Computed values

Formula & Symmetry & System & Theory & Remark & Volume [Å³ per atom] & expt. \\
\hline
trigonal InAuSb2 & P3m1 & - & r2SCAN+rVV10 & - & 31.2 & - \\
Nb3V2N5 & I4/mmm & -0.5% biaxial strain in the (001) plane & DFT (PBEsol) & - & 9.7 & - \\
hexagonal mercury(II) oxide & P63mc & - & PET-OMAD-S (machine-learned potential) & doubtful: it relaxed to a cell whose proportions differ from the given one's by over 8% & 16.6 & HgO (Imm2): volume 16.13 Å³/atom (diffraction) \\
kesterite Cu2ZnSnSe4 & I-4 & -2.25% biaxial strain in the (001) plane & SevenNet-0 (machine-learned potential) & - & 23.6 & unstrained Cu2ZnSnSe4 (I-42m): volume 22.93 Å³/atom (diffraction) \\
rhombohedral ZrCo3B2 & R-3m & - & DFT (PBE) & - & 10.2 & ZrCo3B2 (P6/mmm): volume 10.39 Å³/atom (diffraction) \\
orthorhombic ThVB4 & Cmmm & - & DFT (PBEsol) & - & 10.7 & - \\
orthorhombic Au4In7Sb & Amm2 & under 1 GPa & DFT (LDA) & - & 22.7 & - \\
orthorhombic GaTa & Cmmm & -1.5% uniaxial strain parallel to [010] & rSCAN & - & 16.3 & - \\
monoclinic arsenic & C2/m & - & DFT (LDA) & - & 19.2 & As (R-3m): volume 21.30 Å³/atom (4 K, diffraction) \\
Ir4SiGe3 & Cm & - & DFT (PBE) & - & 16.3 & - \\
tetragonal AsNbO4 & P-4m2 & - & DFT (PBE) & - & 11.4 & - \\
trigonal Si3Ge2Sn & P3m1 & +2% uniaxial strain parallel to [1-100] & GFN1-xTB (tight binding) & - & 24.3 & - \\